Simulation summary

According to PBEsol, Ni_Co in inverse Heusler CoFe2Si (1 in 8) has a lattice constant a of 5.540 Å, a mean distance from the doped site to its 8 nearest neighbours of 2.418 Å and a change in volume per atom of 0.343 %.
At the r2SCAN level, chalcopyrite AlCuS2 shows a lattice constant a of 5.293 Å, a lattice constant c of 10.47 Å, a density of 3.503 g/cm³, a mean distance to the nearest neighbour of 2.272 Å and a mean distance from Al to its 4 nearest neighbours of 2.261 Å. As measured, it has a = 5.334, c = 10.444 Å (chalcopyrite) and a density of 3.47 g/cm³ (chalcopyrite).
According to r2SCAN, Ta_V (9-fold site) in V3SrO7 in Pmmn, no. 59 (1 in 12) has a lattice constant a of 5.282 Å, a lattice constant b of 10.52 Å, a lattice constant c of 5.421 Å, a mean distance from the doped site to its nearest neighbour of 1.786 Å and a change in volume per atom of 0.695 %.
At the r2SCAN level, MgCu2O3 in Pmmn shows a lattice constant a of 4.021 Å, a lattice constant b of 9.351 Å and a lattice constant c of 3.179 Å. When it is measured, a = 4, b = 9.35, c = 3.19 Å (diffraction, on the paper's own axes).
At the HSE06 level, Y_Nb in ilmenite-type NbLiO3 (1 in 8) (remark: doubtful: this method may have relaxed the cell to another structure than the given one) shows a lattice constant a of 5.385 Å, a lattice constant c of 14.88 Å and a change in volume per atom of 6.851 %.
At the r2SCAN level, Hf substituting for Sc (site 1 of 3) in Sc3In3AlN7 in R3m (1 in 9) shows a lattice constant a of 3.195 Å, a lattice constant c of 54.61 Å, a mean distance from the doped site to its 6 nearest neighbours of 2.222 Å and a change in volume per atom of 0.147 %.
At the r2SCAN level, AlIn2BAs4 in Amm2, no. 38 shows a lattice constant a of 3.988 Å, a lattice constant b of 7.979 Å and a lattice constant c of 11.56 Å.
According to r2SCAN, AgNiSO4F in P-1 has a lattice constant a of 5.441 Å, a lattice constant b of 5.526 Å and a lattice constant c of 7.181 Å.
At the r2SCAN+D3(BJ) level, 1T-HfTe2 in P-3m1 shows a lattice constant a of 3.961 Å and a lattice constant c of 6.766 Å. Experiment gives it a = 3.95, c = 6.69 Å (1T).
At the r2SCAN+D3(BJ) level, Al2Mg2Se5 in P-3m1, no. 164 shows a lattice constant a of 3.861 Å and a lattice constant c of 15.98 Å. As measured, Al2Mg2Se5 (P-3m1) has a = 3.88 Å.
At the r2SCAN level, Pb_Sb in Rh2BaSb in R-3m, no. 166 (1 in 8) shows a lattice constant a of 4.533 Å, a lattice constant c of 16.79 Å, a mean distance from the doped site to its 6 nearest neighbours of 2.696 Å and a change in volume per atom of 0.661 %.
According to r2SCAN, InAu2Sb in Pm has a lattice constant a of 4.144 Å, a lattice constant b of 3.957 Å and a lattice constant c of 5.559 Å.